Within SevenNet-0 (machine-learned potential), ordered W0.75Mo0.25Ge0.25Si1.75 [I4mm] (under biaxial strain of -1.5% in the (110) plane) is found to have an energy difference ΔE with respect to the unstrained lattice of 5.577 meV/atom and an average in-plane stress (σxx + σyy)/2 (tensile > 0) of -4.324 GPa.

theta-CuGa2 [P4/mmm] (-2.25% biaxial strain in the (001) plane) was studied in r2SCAN, where its mean density of states in a window of roughly ±0.2 eV centred on EF equals 0.237 states/eV per atom, its avg. Fermi velocity vF equals 11.52 10⁵ m/s and its average in-plane stress (σxx + σyy)/2 (tensile > 0) equals -4.065 GPa.

Within HSE06, Sc2Se2Te [R3m] is found to have a calculated energy gap of 0.82 eV.

SrZrO2Te [P4/mmm] was studied in r2SCANh, where its calculated minimum direct band gap equals 2.872 eV.

ZnTiFeO4 [P4122] was studied in r2SCAN, where its net spin moment equals 0.00 Bohr magnetons per atom.

Within PBE, ordered Ta0.5Nb0.5N [Cm] is found to have an enthalpy of formation of -1.14 eV/atom.

WSeTe [P-6m2] (under biaxial strain of +1% in the (0001) plane) was studied in rev-vdW-DF2, where its out-of-plane strain normal to (0001) equals -0.474 %.

AuCoSn2 [P3m1] was studied in optB88-vdW, where its mean density of states in a window of roughly ±0.4 eV centred on EF equals 0.673 states/eV per atom.

Within PBEsol, Sr2RuTaO6 [P4/mmm] (+1.5% uniaxial strain parallel to [110]) is found to have a mean density of states in a window of roughly ±0.2 eV centred on EF of 0.270 states/eV per atom, a spin polarization ratio near the Fermi energy of -34.81 %, a highest spin moment of any atom of 0.596 μB, an energy difference ΔE with respect to the unstrained lattice of 1.764 meV/atom and a stress along the uniaxial loading direction (positive for tension) of 3.135 GPa.

α2-Ti3Ga (+0.75% uniaxial strain parallel to [11-20]) was studied in PET-MAD-S 1.6+D3(BJ) (machine-learned potential) (remark: without LO-TO splitting), where its top zone-centre optical mode equals 291 cm^-1.

rock-salt AgCl [Fm-3m] (+1.5% biaxial strain in the (110) plane) was studied in PBE (remark: without LO-TO splitting), where its top zone-centre optical mode equals 101 cm^-1. Measurements on unstrained AgCl (Fm-3m) find a highest zone-centre phonon of 105 cm⁻¹ (290 K, far-infrared reflection).

Within PBEsol, AlSbO4 [P3221] is found to have a conduction-band effective mass of 0.47 m_e.

Within PBEsol, SnGe2SiO8 [C2] (-3% biaxial strain in the (100) plane) is found to have a calculated energy gap of 2.86 eV.

8H-ZnS [P63mc] (under biaxial strain of -1.5% in the (10-10) plane) was studied in SevenNet-l3i5+D3(BJ) (machine-learned potential), where its atomic volume equals 19.2 Å3/atom. When unstrained ZnS (8-layer polytype, P63mc) is measured, the volume is 19.71 Å³/atom (diffraction).

ordered Ba0.75Sr0.25SnO3 [Pmm2] was studied in rigid-ion Morse (force field) (remark: doubtful), where its atomic volume equals 13.9 Å3/atom.

NaCuO [P4/mmm] was studied in PBEsol, where its conduction-band effective mass equals 0.55 m_e.

Within PBE, ordered InP0.5As0.5 [P3m1] (remark: doubtful) is found to have an isotropic shear modulus μ (Hill approximation) of 25.66 GPa, an isotropic Young's modulus in the Voigt–Reuss–Hill (VRH) scheme of 66.34 GPa, an elastic constant C11 of 89.10 GPa, an elastic constant C12 of 41.51 GPa, an elastic constant C13 of 27.62 GPa and an elastic constant C33 of 108.0 GPa.

Within r2SCAN+rVV10, ZnSn3O4 [P4mm] (at 4.5 GPa) is found to have a conduction-band effective mass of 0.45 m_e.

YGa4N5 [R-3m] was studied in PET-MAD-S 1.6 (machine-learned potential) (remark: without LO-TO splitting), where its top zone-centre optical mode equals 687 cm^-1.

Within PBE, YGaAlN3 [Cm] (+0.75% uniaxial strain along [001]) is found to have a distance from N to its farthest first-shell neighbor of 2.007 Å and an average transverse strain of -0.209 %.

Within PBEsol, BiAlO3 [R3m] (under biaxial strain of +0.5% in the (0001) plane) is found to have an atomic volume of 11.2 Å3/atom.

ordered Cd0.5Zn0.5S0.5Se0.5 [P3m1] was studied in LDA, where its calculated energy gap equals 0.74 eV. Measurements on Cd0.5Zn0.5S0.5Se0.5 (wurtzite, P63mc) find a band gap of 2.43 eV (film, 300 K, optical transmission).

ordered Sc0.25Ga0.5Al0.25N [Cm] was studied in PET-MAD-S 1.6 (machine-learned potential), where its atomic volume equals 11.9 Å3/atom.

VPtSi [F-43m] (on the lattice of VNiSi) was studied in PBEsol, where its net spin moment equals 0.28 Bohr magnetons per atom.

ordered AgCl0.5I0.5 [P4mm] was studied in PBE+D3(BJ), where its enthalpy of formation equals -0.40 eV/atom.

Mg2CuTi [P4/mmm] (16 GPa) was studied in PET-OMat-S (machine-learned potential), where its atomic volume equals 14.7 Å3/atom.

murashkoite (FeP) (under biaxial strain of -3% in the (010) plane) was studied in PBEsol, where its highest spin moment of any atom equals 0.557 μB. As measured, unstrained FeP (MnP-type orthorhombic, helimagnetic, Pnma) has an ordered moment of 0.37 μB (for Fe, neutron diffraction).

HfSnSe4 [P-3m1] (constrained to the HfTiSe4 lattice) was studied in PBE+D3(BJ), where its average nearest-neighbor distance equals 2.650 Å and its average Sn-site bond length (6 nearest neighbors) equals 2.660 Å.

Within PBE, stishovite (SiO2) [P42/mnm] (4 GPa) (remark: doubtful: it includes the strain energy of another functional's geometry) is found to have an enthalpy difference with respect to the P41212 structure of 23.22 meV/atom.

Within r2SCAN, Ba2InTaO6 [P4/mmm] is found to have an atomic volume of 14.4 Å3/atom.

tolbachite (CuCl2) ([100]–[010] shear strain: +4.5%) was studied in PBEsol, where its net spin moment equals 0.00 Bohr magnetons per atom.

Within PBE, Sc2InN3 [P-3m1] (under biaxial strain of +2.4% in the (0001) plane) is found to have a calculated energy gap of 1.12 eV.